First-principles data

Task: estimate the r2SCAN result for Al<sub>5</sub>Ag<sub>4</sub>CuSr<sub>2</sub> (space group #38).
Answer: plasma frequency 3.07 eV, rms Fermi velocity 5.05 ×10⁵ m/s, resistivity times mean free path 28.1 ×10⁻¹⁶ Ω m², lowest plasma frequency 3.00 eV, highest plasma frequency 3.14 eV and resistivity times mean free path along best axis 26.2 ×10⁻¹⁶ Ω m²

Q: What does r2SCAN+rVV10 give for NaPb2CeTe4 (space group P2/m)?
A: The nearest neighbours (Ce–Te) is 3.17 Å, the nearest neighbours (Na–Te) is 3.19 Å and the nearest neighbours (Pb–Te) is 3.24 Å.

Q: What does r2SCAN give for La<sub>2</sub>O<sub>6</sub>S (space group #15)?
A: The elastic constant (C46) is -7.0 GPa.

Task: estimate the r2SCAN result for Zr2AuZn (space group I4/mmm).
Answer: states at Fermi level with spin-orbit coupling 0.70 per eV per atom

Task: estimate the r2SCAN result for Al<sub>9</sub>PdSr (space group #194).
Answer: states at the Fermi level 0.28 per eV per atom

Q: What does r2SCAN give for Sr2CaPd4In3 (space group P-4m2)?
A: The density is 6.69 g/cm³.

Q: What does r2SCAN+rVV10 give for CaCs<sub>2</sub>GeCl<sub>6</sub> (space group #225)?
A: The electron density of states mass is 1.7 m_e, the effective density of conduction states at 300 K is 5.4e+19 per cm³, the distance to the next conduction band is 0.33 eV, the hole mass is 1.5 m_e, the hole density of states mass is 3.6 m_e and the effective density of valence states at 300 K is 1.7e+20 per cm³.

Q: What does r2SCAN give for AgCo<sub>2</sub>Ti<sub>2</sub> (space group #127)?
A: The field gradient Vzz (Ti) is 2.93 ×10²¹ V/m², the field gradient's asymmetry (Ti) is 0.33, the quadrupole coupling size (Ti) is 17.5 MHz, the highest NQR line (Ti) is 3.70 MHz, the field gradient Vzz (Co) is 3.44 ×10²¹ V/m² and the field gradient's asymmetry (Co) is 0.05.

Q: What does r2SCAN give for HoAu₂Si₂ (space group I4/mmm) (remark: metallic, and in good metals electrons carry most of the heat)?
A: The bulk over shear modulus is 2.75, the longitudinal sound speed is 4.15 km/s, the transverse sound speed is 2.05 km/s, the mean sound speed is 2.30 km/s, the Debye temperature is 261 K and the minimum lattice thermal conductivity is 0.66 W/(m K).

Task: estimate the r2SCAN result for ScHfN2 (space group R-3m).
Answer: permittivity at 633 nm (ε1) -5.6 and permittivity at 633 nm (ε2) 0.80

When BaSO4 (Pnma) is measured, the field gradient asymmetry is 0.68 (for S, by solid-state NMR).
Q: What does r2SCAN give for BaSO<sub>4</sub> (space group #62)?
A: The field gradient Vzz (Ba) is -6.26 ×10²¹ V/m², the field gradient's asymmetry (Ba) is 0.94, the quadrupole coupling size (Ba) is 35.7 MHz, the highest NQR line (Ba) is 20.3 MHz, the field gradient Vzz (S) is -0.83 ×10²¹ V/m² and the field gradient's asymmetry (S) is 0.79.

Task: estimate the r2SCAN result for RuScAs (space group #189).
Answer: states at the Fermi level 0.31 per eV per atom